DFT results

triclinic Fe₄PdNi₇ in P1̄, triclinic, neutral Ni-on-Fe antisite defect (next to 3 Fe, 8 Ni and 1 Pd), 24 atoms per supercell, pure elements as reference
functional: r²SCAN
formation energy: -0.1 eV

tetragonal CaPt₂GaSi in P4/nmm, tetragonal, (100)-oriented surface, d_slab = 8.3 Å
functional: HSE
work function: 3.9 eV

cubic MgYPt₂ in Fm3̄m, cubic, (110)-oriented surface, d_slab = 4.7 Å
functional: r2SCAN+SOC
density of states within about 0.2 eV of the Fermi level: 0.447 states/eV per atom

monoclinic VSn₃S₄Se₄ in P2/m, monoclinic, substitutional Sb on the S site (next to 3 Sn), sublattice concentration 1/8
functional: HSE06+D3(BJ)
net spin moment of the cell: 2.907 μB
largest spin moment on one atom: 1.776 μB

orthorhombic yttrium sulfide (Y₂S₃) in Pnma, orthorhombic, (010)-oriented surface, d_slab = 5.7 Å
functional: LDA
remark: doubtful: it includes the strain energy of another functional's geometry
surface energy: 1.1 J/m2

cubic YCu₇O₁₂ in Im3̄, cubic
functional: HSE
density of states within about 0.4 eV of the Fermi level: 0.237 states/eV per atom

trigonal ordered HfS₀.₂₅Se₁.₅Te₀.₂₅ in P3m1, trigonal, neutral Se vacancy defect (site 5 of 6), 36 atoms per supercell, pure elements as reference
functional: HSE06+D3(BJ)
remark: doubtful: it includes the strain energy of another functional's geometry
formation energy: 4.6 eV

hexagonal TaNiCu in P6̄m2, hexagonal, (112̄0)-oriented surface, d_slab = 8.3 Å
functional: r²SCAN
density of states within about 0.2 eV of the Fermi level: 0.897 states/eV per atom

orthorhombic GaAl₅P₃Sb₃ in Pmm2, orthorhombic
functional: SCAN
calculated widest gap near the Fermi level: 0.377 eV
calculated gap between filled and empty levels: 0.377 eV

Pd3Cu3Ga2 in Pmmm, neutral Cu vacancy (next to 4 Cu, 4 Ga and 4 Pd), 32-atom cell, from the pure elements
functional: optB88-vdW
remark: doubtful: it includes the strain energy of another functional's geometry
formation energy: 0.5 eV

orthorhombic Au₁₃Ag₃ in Amm2, orthorhombic
functional: HSE
density of states within about 0.4 eV of the Fermi level: 0.235 states/eV per atom

tetragonal Ta₂W in I4/mmm, tetragonal, (001)-oriented surface, d_slab = 9.8 Å
functional: r²SCAN
mean distance to the nearest neighbour: 2.728 Å
distance between the film's outermost nuclei: 7.840 Å
shortest distance between two atoms: 2.699 Å

Cu2Sb3 in R-3c, (11-20) surface, 14.0 Å film
functional: r²SCAN
remark: doubtful: this method may have relaxed the cell to another structure than the given one
surface energy: 0.4 J/m2

MgAg8In2 in C2/m, (100) surface, 13.9 Å film
functional: LDA
work function: 4.3 eV

Pd2Ag2Al in I4/mmm, (110) surface, 4.1 Å film
functional: HSE
calculated band gap: 0.0 eV

orthorhombic tellurium dioxide (TeO₂) in Fdd2, orthorhombic
functional: HSEsol+SOC
calculated smallest direct gap: 4.964 eV
experiment: TeO2 (alpha-TeO2 (paratellurite), P41212): smallest direct gap 3.79 eV (powder, diffuse reflectance spectroscopy)

trigonal GaAl₅As₂Sb₄ in P3m1, trigonal, neutral Ga vacancy defect, 48-atom supercell
functional: GGA-PBEsol
remark: doubtful
net spin moment of the cell: 0.280 μB
largest spin moment on one atom: 0.034 μB

rhombohedral CuAl₄ in R3̄m, rhombohedral, (101̄1)-oriented surface, d_slab = 4.9 Å
functional: r²SCAN
mean distance to the nearest neighbour: 2.474 Å
distance between the film's outermost nuclei: 2.914 Å
shortest distance between two atoms: 2.416 Å

InAlS2Se in Cmc21, sheet, 1 layer
functional: SCAN+rVV10
remark: doubtful: it includes the strain energy of another functional's geometry
formation energy: -0.9 eV/atom

cubic VRh₇ in Fm3̄m, cubic, neutral Rh-on-vanadium antisite defect, 32-atom supercell
functional: GGA-PBEsol
density of states within about 0.4 eV of the Fermi level: 1.152 states/eV per atom

tetragonal V₃Mo₂Pd in P4/mmm, tetragonal
functional: WC
density of states within about 0.4 eV of the Fermi level: 1.037 states/eV per atom

LaIrGe₂, thin (001)-oriented layer, ≈9-Å-thick layer
functional: HSE
density of states within about 0.2 eV of the Fermi level: 0.435 states/eV per atom

cubic ordered Hf₀.₅Zr₀.₅Ni₂ in F4̄3m, cubic, neutral Hf-on-Zr antisite defect, 24-atom supercell
functional: r²SCAN
density of states within about 0.4 eV of the Fermi level: 0.776 states/eV per atom

rhombohedral MgYPt₄Al₂ in R3̄m, rhombohedral, (112̄0)-oriented surface, d_slab = 8.6 Å
functional: GGA-PBEsol
density of states within about 0.2 eV of the Fermi level: 0.446 states/eV per atom

MgYAuAg, thin (110)-oriented layer, thickness ≈ 7 Å, Cu substituted for the outermost Ag
functional: HSE
calculated band gap: 0.0 eV

GeBi4Te7 in P-3m1, Si substituting for Te (site 2 of 4), 1 in 21
functional: r2SCAN+rVV10
remark: doubtful
substitution energy: 2.6 eV

tetragonal TiVIn in I4mm, tetragonal
functional: AM05
density of states within about 0.4 eV of the Fermi level: 1.169 states/eV per atom
spin polarisation near the Fermi level: -0.83 %
largest spin moment on one atom: 0.806 μB

AgIn in P21/m, (100) surface, 9.7 Å film
functional: HSE
remark: doubtful
work function: 4.1 eV

Mg5RhCu4 in P4/mmm, Ag substituting for Mg (site 2 of 3), 1 in 20
functional: optB86b-vdW
density of states within about 0.4 eV of the Fermi level: 0.313 states/eV per atom

tetragonal SrNb₅O₈ in P4/m, tetragonal, neutral B interstitial, 28 atoms per supercell, pure elements as reference
functional: r²SCAN
formation energy: 0.0 eV

hexagonal ScHfPt₄In₂ in P6̄m2, hexagonal, neutral Sc vacancy defect, 32 atoms per supercell, pure elements as reference
functional: r2SCAN+SOC
remark: doubtful: it includes the strain energy of another functional's geometry
formation energy: 4.5 eV

trigonal Mo₂VSe₂Te₄ in P3m1, trigonal, neutral Se vacancy defect (site 2 of 2), 36 atoms per supercell, pure elements as reference
functional: r2SCAN+rVV10
formation energy: 1.7 eV